Computed values

Q: What does optB88-vdW give for calcium zinc silicide (Ca₂ZnSi) (#38)?
A: The formation enthalpy is -0.45 eV per atom.

Q: What does GGA-PBEsol give for Si₃GeSn₂ (#119) (+1% (001) biaxial strain) (remark: doubtful: the gap is so narrow that the bands may be crossed or inverted)?
A: The computed band gap Eg is 0.10 eV.

Q: What does MACE-MPA-0 (machine-learned potential) give for ordered Hg₀.₇₅Zn₀.₂₅S₀.₇₅Se₀.₂₅ (#6)?
A: The bulk modulus K is 48 GPa.

Task: estimate the HSE03 result for TiRh₃ intermetallic (#221) (-1.5% uniaxial strain parallel to [111]) (remark: without LO-TO splitting).
Answer: top zone-centre optical mode 244 1/cm

Q: What does LDA give for MgZrCu4 (F-43m)?
A: The mean density of states in a window of roughly ±0.2 eV centred on EF is 0.451 states/eV per atom.

Q: What does GGA-PBEsol give for ordered RbLiTe₀.₅Se₀.₅ (#74)?
A: The lowest zone-center optical phonon frequency (negative if imaginary) is 55.21 1/cm, the one-third of the trace of the high-frequency dielectric tensor is 4.415 and the n_avg (long-wavelength limit, mean over directions) is 2.101.

Task: estimate the mBEEF result for LiSrZnF6 (P312) (remark: doubtful: a missing or small moment may come from starting with too little spin, or none).
Answer: computed band gap Eg 0.00 eV

Q: What does PET-OMAD-S (machine-learned potential) give for wurtzite SiC (-0.75% (11-20) biaxial strain)?
A: The energy difference ΔE with respect to the unstrained lattice is 2.018 meV/atom and the mean in-plane stress σ∥ (positive = tensile) is -4.191 GPa.

Q: What does MACE-MPA-0 (machine-learned potential) give for Rh2O3(II)-type Ga₂O₃?
A: The cell volume per atom is 9.7 Å³ per atom.
When Ga2O3 (C2/m) is measured, the volume is 10.44 Å³/atom (273 K, diffraction).

Q: What does WC give for silver iron bromide (Ag₂FeBr₄) (#65)?
A: The net magnetization is 0.57 μB/atom.

Task: estimate the r²SCAN result for Mo₅CuAl₂ intermetallic (#115).
Answer: cell volume per atom 14.9 Å³ per atom

Task: estimate the HSE result for LaBiGa2O6 (Imm2).
Answer: computed direct band gap 4.652 eV

Task: estimate the MS2 result for barium telluride (BaTe₃) (#63).
Answer: computed direct band gap 0.160 eV

Q: What does r²SCAN give for ordered BeSiP₀.₅Sb₁.₅ (#5)?
A: The cell volume per atom is 22.3 Å³ per atom.

Task: estimate the r2SCAN+rVV10 result for strontium nickel copper antimonide (Sr₂NiCuSb₂) (#187) (-1.2% (0001) biaxial strain).
Answer: cell volume per atom 25.0 Å³ per atom

Task: estimate the GGA-PBEsol result for ordered AlP₀.₅Sb₀.₅ (#160) (under 1 GPa).
Answer: computed direct band gap 0.433 eV

Q: What does r²SCAN give for cassiterite (SnO₂) (-4.5% uniaxial strain parallel to [110])?
A: The cell volume per atom is 11.8 Å³ per atom.
As measured, unstrained SnO2 (P42/mnm) has a volume of 11.91 Å³/atom (diffraction).

Task: estimate the vdW-DF-cx result for FeIn₂ intermetallic (#69) (remark: not the ground state).
Answer: computed band gap Eg 0.00 eV

Task: estimate the r²SCAN result for potassium tin hydride (K₂SnH₆) (#164).
Answer: lowest zone-center optical phonon frequency (negative if imaginary) 97.67 1/cm, one-third of the trace of the high-frequency dielectric tensor 3.350 and n_avg (long-wavelength limit, mean over directions) 1.830

Q: What does r²SCAN give for Y₂ScRh₃Ni₃In₃ (#44) (+0.5% (010) biaxial strain)?
A: The lattice parameter a is 4.636 angstrom, the lattice parameter b is 13.80 angstrom, the cell length c is 6.412 angstrom, the density ρ is 8.517 g cm⁻³, the average nearest-neighbor distance is 2.741 angstrom and the shortest Rh–X distance (X in the first shell) is 2.684 angstrom.

Task: estimate the r²SCAN result for cobalt boride (CoB) (#62).
Answer: mean density of states in a window of roughly ±0.2 eV centred on EF 0.191 states/eV per atom and energy relative to the Cmcm phase -19.93 meV/atom

Task: estimate the MACE-MPA-0 (machine-learned potential) result for orthorhombic WP₂ (-2% (100) biaxial strain).
Answer: energy difference ΔE with respect to the unstrained lattice 15.61 meV/atom and mean in-plane stress σ∥ (positive = tensile) -8.896 GPa

Q: What does GGA-PBEsol give for MgY2Zn (P4/mmm)?
A: The orientation-averaged ρλ product is 16.72 10⁻¹⁶ Ω m², the resistivity–mean free path product in the basal plane is 21.85 10⁻¹⁶ Ω m², the c-axis resistivity scaling figure of merit (ρ0λ) is 11.38 10⁻¹⁶ Ω m², the νH is 0.267, the polycrystalline longitudinal sound velocity is 4.385 km s⁻¹ and the isotropic aggregate VS is 2.473 km s⁻¹.

Q: What does r²SCAN give for GeSb₂Se₂Te₂ (#166) (+2% (10-10) biaxial strain)?
A: The mean density of states in a window of roughly ±0.2 eV centred on EF is 0.116 states/eV per atom, the energy difference ΔE with respect to the unstrained lattice is 5.827 meV/atom and the mean in-plane stress σ∥ (positive = tensile) is 1.625 GPa.